Simulation summary

Compound  Symmetry  Case  experiment  Functional  Result
B2 NiMn  Pm-3m  at 4 GPa  -  PBEsol  density of states at the Fermi level 0.791 states/eV per atom; mean Fermi velocity 3.542 10⁵ m/s; spin polarisation near the Fermi level -69.50 %; largest spin moment on one atom 3.391 μB
NbW4MoC6  #187  ε_biax = -3% in the (0001) plane  -  PBEsol  computed band gap 0.00 eV
BiSbSe3  #160  -  -  LDA  volume 27.1 Å³/atom
KFeHf2O6  #38  -  -  PBE  net magnetic moment 0.50 μB/atom
Cu6MnO4  #137  -  -  r²SCAN  largest spin moment on one atom 4.450 μB
LiTaO3  P4/mbm  -  LiTaO3 (R3c): smallest direct gap = 4.9 eV (298 K)  WC  computed smallest direct gap 2.607 eV
NiGe2 (nickel digermanide)  #64  ε_biax = +1% in the (001) plane  -  SevenNet-0 (machine-learned potential)  energy relative to the unstrained cell 1.175 meV/atom; mean in-plane stress, positive in tension 1.220 GPa
cubic barium stannate  #221  [001] axis strained by -1.5%, remaining dimensions unchanged  unstrained BaSnO3 (cubic perovskite, Pm-3m): smallest direct gap = 3.1 eV (single crystal, optical transmission)  PBE0@PBE  computed smallest direct gap 3.350 eV
ScBiO2Se  I4mm  -  -  MACE-MPA-0 (machine-learned potential)  elastic constant C11 147.4 GPa; elastic constant C12 50.87 GPa; elastic constant C13 28.37 GPa; elastic constant C33 113.6 GPa; elastic constant C44 -28.45 GPa
Sn3GeSi2N8  #6  ε_biax = +1.5% in the (001) plane  -  SevenNet-0 (machine-learned potential)  volume 14.3 Å³/atom
B3NP2  Imm2  -  -  GFN1-xTB (tight binding)  bulk modulus 208 GPa
TaZrC2  #166  -  -  PET-OMat-S (machine-learned potential)  elastic constant C44 207.4 GPa; Poisson's ratio (Hill average) 0.215; longitudinal speed of sound in a polycrystal 7.063 km/s; transverse speed of sound in a polycrystal 4.257 km/s; elastic Debye temperature 611.5 K